Computed values

## ordered Ba$_{0.5}$Sr$_{0.5}$TiO$_{3}$ in P4mm, no. 99, +2.4% strain applied along the [100] axis
RPBE results
volume: 13.4 Å3/atom

## KLaTi$_{2}$O$_{6}$ in P4/mmm, no. 123, sheared by +1.2% between the [100] and [001] axes
PBEsol results
mean NN distance: 2.088 Å
minimum first-shell coordination distance d$_{min}$ of La: 2.632 Å
longest La–neighbour distance in the first coordination sphere: 2.748 Å

## NbSiC$_{2}$ in P6$_{3}$mc, no. 186, under an applied pressure of 10 GPa
PBEsol results
electronic density of states near the Fermi level (within about 0.2 eV): 0.409 states/eV per atom

## ZnGeN$_{2}$ (zinc germanium nitride) in R3m, no. 160
PBE+D3(BJ) results
wavenumber of the lowest-lying optical phonon at the Brillouin zone centre (negative if imaginary): 118.6 cm⁻¹

## WN (tungsten mononitride) in P6$_{3}$mc, no. 186, (0001) biaxial strain, ε$_{∥}$ = -3.6%, ε$_{⊥}$ = 0
PET-MAD-S 1.6 (machine-learned potential) results
energy relative to the unstrained structure: 44.13 meV/atom
average in-plane stress (tensile positive): -17.77 GPa

## HfSnO$_{4}$ in Cmmm, no. 65
PBE results
remark: without LO-TO splitting
highest optical phonon frequency at Γ: 738 cm⁻¹

## Li$_{2}$SiO$_{3}$ (lithium metasilicate) in Cmc2$_{1}$, no. 36
r²SCAN results
wavenumber of the lowest-lying optical phonon at the Brillouin zone centre (negative if imaginary): 210.0 cm⁻¹
average electronic part of the relative permittivity: 2.562
orientationally averaged refractive index in the long-wavelength limit: 1.601
measured: refractive index = 1.584 (at 589 nm, least principal value)

## SiO2 in C2, -1% biaxial strain in the (001) plane
non-SCC DFTB (tight binding) results
volume: 16.0 Å3/atom
measured: unstrained SiO2 (P3221): volume = 12.55 Å³/atom (diffraction)